rhombohedral silver indium ditelluride [R3m] was studied in MS0, where its volume equals 33.4 Å³/atom. When AgInTe2 (I-42d) is measured, the volume is 33.02 Å³/atom (diffraction).